Computed values

We ran r2SCAN+D4 on hexagonal CdB$_{21}$N$_{21}$ (P$\bar{6}$) and found that its volume per atom is 11.8 Å3/atom. We ran r2SCAN+rVV10 on Sn2F (P-3m1) and found that its volume per atom is 24.9 Å3/atom. We ran r²SCAN on Na6Li2Hg (P4/nmm) and found that its formation energy from the elements is -0.09 eV per atom. When monoclinic Hg$_2$Si$_2$O$_5$ (C2) is calculated with r²SCAN, the maximum zone-center phonon frequency without the nonanalytic correction is 1124 cm^-1, the frequency of the most intense Raman mode in the 120–400 cm⁻¹ range is 200 cm^-1, the differential Raman cross-section per unit volume of the most intense peak between 120 and 400 cm⁻¹ is 274.8 10⁻⁹ per cm and steradian, the total Raman dS/dΩ (non-LO modes, 120–400 cm⁻¹) is 321.1 10⁻⁹ per cm and steradian and the integrated intensity of the dominant Raman line in the 120 to 400 cm⁻¹ window normalised to the sum over all lines above 50 cm⁻¹ (LO lines excluded) is 21 %. We ran Boltzmann equation in PET-MAD, on a structure that the potential relaxed and DFT didn't on trigonal AlZnRbP$_2$ (P3m1) (temperature: 300) and found that its Tr(κ$_L$)/3 at room temperature (BTE, ML interatomic potential) is 5.50 W m⁻¹ K⁻¹, its κ$_L$ along the highest-κ$_L$ direction (BTE, MLIP, 300 K) is 7.13 W m⁻¹ K⁻¹, its lattice thermal conductivity along the least conductive direction at room temperature (BTE, machine-learned potential) is 2.23 W m⁻¹ K⁻¹, its MLIP-based Boltzmann-transport lattice thermal conductivity anisotropy (highest/lowest direction) at room temperature is 3.20, its mean lattice contribution to the thermal conductivity at room temperature with all elements monoisotopic (Boltzmann equation, machine-learnt potential) is 5.58 W m⁻¹ K⁻¹ and its MLIP-BTE average phonon linewidth normalized by frequency at room temperature is 1.6 %. When WOSeCl6 (C2) is calculated with r2SCAN+rVV10, the volume per atom is 25.1 Å3/atom. When orthorhombic OsVLu (Imma) is calculated with r²SCAN, the D$_{calc}$ is 13.38 g/cm3, the cohesive energy is 6.05 eV per atom and the DOS at E$_F$ is 0.725 per eV per atom. When hexagonal ThBaN$_2$ (P6$_3$/mmc) is calculated with r²SCAN, the net spin moment is 0.00 μ_B/atom. We ran the Bethe-Salpeter equation (on r2SCAN's bands) on CsInSBr2 (Cmce) and found that its lowest singlet exciton binding energy from the Bethe–Salpeter equation is 0.871 eV, its E(first bright exciton) − E(S$_1$) is 112 meV, its energy difference ΔE between the first non-dark singlet state and the lowest singlet state is 112 meV, its total oscillator strength of the lowest bright exciton is 0.52 per nm³, its f$_{osc}$ (first bright exciton, optimal polarization) is 1.6 per nm³ and its singlet–triplet energy gap ΔE$_{ST}$ is 325.4 meV. When monoclinic TaKTe$_2$ (P2$_1$/m) is calculated with r2SCAN+rVV10, the net spin moment is 0.00 μ_B/atom. We ran r2SCAN+rVV10 on rhombohedral WTa$_6$Ti (R3m) and found that its volume per atom is 17.4 Å3/atom. When beta-Si$_3$N$_4$ (P6$_3$/m) is calculated with r²SCAN (remark: without LO-TO splitting), the highest phonon wavenumber at q = 0 (without LO–TO splitting) is 1068 cm^-1. In experiments on it, the highest zone-centre phonon is 1045 cm⁻¹ (beta, ceramic, 300 K, micro-Raman). We ran r2SCAN+rVV10 on trigonal LaKTe$_2$ (P$\bar{3}$m1) and found that its net spin moment is 0.00 μ_B/atom. We ran self-consistent phonons (a learned potential corrected by PBEsol, on DFT's structure as the potential relaxed it when warm) on ZrO2 (Pnma) (temperature: 300) and found that its lowest static phonon frequency in the supercell at room temperature from SCPH with a PBEsol-corrected machine-learning potential is 37 cm^-1, its static frequency of the softest cell-doubling phonon at room temperature (SCPH, PBEsol-corrected potential) is 37 cm^-1, its static frequency of the lowest zone-centre optic mode at room temperature from SCPH using a potential corrected to PBEsol is 57 cm^-1, its σ^A (300 K, SCPH, PBEsol-corrected MLIP) is 0.20, its atomic volume at room temperature from SCPH with a PBEsol-corrected machine-learning potential is 11.76 Å3/atom and its lattice vibrational contribution to the free energy at room temperature within SCPH on a PBEsol-corrected potential is 47.9 meV atom⁻¹. In the lab, ZrO2 (P21/c) shows a volume of 11.88 Å³/atom (diffraction). We ran PBEsol on AcPdSn (Pnma) and found that its mean linear thermal expansion coefficient at room temperature (full QHA, PBEsol) is 15.9 ppm/°C and its fraction of the positive thermal expansion canceled by negative-Grüneisen modes at room temperature (PBEsol) is 0.0 %. When tetragonal Hg$_2$CuCl$_2$ (P$\bar{4}$m2) is calculated with optB86b-vdW, the formation energy from the elements is -0.41 eV per atom. We ran G0W0@r2SCAN on KTl2GaF6 (Fm-3m) (start: r²SCAN) and found that its lowest direct QP gap from one-shot GW starting from r2SCAN is 7.75 eV and its lowest direct bandgap relative to the fundamental bandgap (one-shot GW from r2SCAN) is 0.00 eV. We ran HSE06 on hexagonal Sr$_3$AsN (P6$_3$/mmc) and found that its volume per atom is 26.4 Å3/atom. We ran r2SCAN+rVV10 on trigonal CrLi$_2$Cl$_6$ (P$\bar{3}$1m) and found that its maximum atomic magnetic moment μ$_{max}$ is 2.37 μ_B, its net magnetization is 0.14 T, its abs(P(E$_F$)) is 100 % and its energy of the lowest non-ferromagnetic order relative to the ferromagnetic state is 45 meV per magnetic atom. When orthorhombic AgNaO$_2$ (Pnma) is calculated with r2SCAN+rVV10, the Debye sound velocity is 2.67 km s⁻¹, the maximum sound velocity over all directions is 6.67 km s⁻¹, the slowest speed of sound in any crystal direction is 1.93 km s⁻¹, the Z$_{ac}$ (polycrystalline) is 24.8 MRayl and the Cahill's glass limit of the phonon thermal conductivity at room temperature is 0.90 W m⁻¹ K⁻¹. We ran r2SCAN+rVV10 on hexagonal PtCaP (P$\bar{6}$m2) and found that its volume per atom is 19.7 Å3/atom. We ran r2SCAN+rVV10 on Cs2AgAuCl6 (I4/mmm) and found that its formation energy from the elements is -1.38 eV per atom. We ran r²SCAN on tetragonal Ta$_2$SrRb$_2$O$_7$ (I4/mmm) and found that its theoretical direct band gap is 3.11 eV. When rhombohedral SnCaS$_3$ (R$\bar{3}$) is calculated with r2SCAN+rVV10, the D$_{calc}$ is 3.57 g/cm3, the E$_{compound}$ − E$_{competing}$ phases is 70 meV atom⁻¹ and the cohesive energy is 4.22 eV per atom. We ran HSE06 on FeSi4P4 (P1) and found that its theoretical band gap E$_g$ is 1.87 eV. When it is measured, the band gap is 1.18 eV (powder, diffuse reflectance). When rhombohedral TiMgF$_6$ (R$\bar{3}$) is calculated with r²SCAN, the Fröhlich coupling constant for holes is 11.09, the mode-averaged longitudinal polar-optical phonon energy is 70 meV, the high-frequency dielectric constant ε$_∞$ used in the polaron model is 2.23 and the static relative permittivity ε$_s$ entering the polaron model is 6.3. We ran r²SCAN on oxyapatite (Ca$_{10}$O$_{25}$P$_6$) (remark: without LO-TO splitting) and found that its highest phonon wavenumber at q = 0 (without LO–TO splitting) is 1137 cm^-1. When orthorhombic SbOBr (Pnma) is calculated with HSE06, the theoretical direct band gap is 3.50 eV. We ran r²SCAN on hexagonal RhAuO$_2$ (P6$_3$/mmc) and found that its D$_{calc}$ is 10.85 g/cm3, its E$_{compound}$ − E$_{competing}$ phases is 58 meV atom⁻¹ and its cohesive energy is 4.30 eV per atom. When YRhP (P63/mmc) is calculated with PBE, the volume per atom is 18.7 Å3/atom. We ran HSE06 on triclinic Na$_2$As$_2$SeS$_3$ (P1) and found that its theoretical band gap E$_g$ is 1.88 eV. When cubic NH$_4$NaI$_2$ (F$\bar{4}$3m) is calculated with r2SCAN+rVV10, the volume per atom is 18.2 Å3/atom.